compound; space group; case; observed; functional; remark; calculated band gap [eV]
O13 P4 S1 Ti2; P1; -; -; HSE06 hybrid DFT; -; 3.42
monoclinic LiVO3; C2/c; -; band gap 3.1 eV (powder, 295 K, diffuse reflectance); HSE06 hybrid DFT; -; 4.64
ordered ZnTe₀.₅S₀.₅; I4̄2d; -; ZnTe0.5S0.5 (alloy): band gap 2.36 eV; HSE06 hybrid DFT; -; 2.42
Bi1 Cl1 Pb1 S3; C2/m; -; -; HSE06 hybrid DFT; -; 1.56
Ni1 Si3 Sr1; I4mm; -; -; r2SCAN meta-GGA; -; 0.00
Ga2 Ge1 P4 Zn1; I4̄; -; -; HSE06 hybrid DFT; -; 1.69
Be3 N4 Nb2; P6̄m2; -; -; r2SCAN meta-GGA; -; 0.00
ScGa2RhO6; P-3m1; -; -; G0W0 with spin-orbit coupling; -; 3.11
manganese difluoride; Fm3̄m; -; MnF2 (rutile, P42/mnm): band gap 9.0 eV; HSE06 hybrid DFT; -; 5.31
H4 Mg3 O1; R3̄m; -; -; HSE06 hybrid DFT; -; 5.61
B18O21N4; R32; -; -; HSE06 hybrid DFT; -; 7.08
TaV2O6; P1; -; -; r2SCAN+U; -; 1.15
Cs2 Cu1 Sb1 Se4; Fddd; -; -; HSE06 hybrid DFT; -; 1.65
Ca1 Ni2 O4; Pbcm; -; -; r2SCAN meta-GGA; -; 0.51
Be2 O14 Si3 Sr4 Zr1; Cm; -; -; r2SCAN meta-GGA; -; 5.10
Li2NiGeO4; C2/m; -; -; HSE06 hybrid DFT; -; 4.63
ordered InAs₀.₅P₀.₅; Pmn2₁; -; -; HSE06 hybrid DFT; -; 0.80
ordered Ga₀.₂Al₀.₈As; I4̄; start: r²SCAN; -; GW (G0W0 from r2SCAN); -; 2.41
As2 Ga3 Ge1 Sb1; Imm2; -; -; HSE06 hybrid DFT; -; 0.85
C5 N3 Nb4 Ti4; R3̄m; -; -; r2SCAN meta-GGA; -; 0.00
Hf1 O11 Ta2 Zr2; Pnma; -; -; HSE06 hybrid DFT; -; 3.90
F12 H2 Na2 O2 P2; P1̄; -; -; HSE06 hybrid DFT; -; 6.97
PbP2N4; Ama2; -; -; r2SCAN meta-GGA; -; 3.52
Er1 Ru4 Sc1 Zr2; P4mm; -; -; HSE06 hybrid DFT; 4f levels left out; 0.00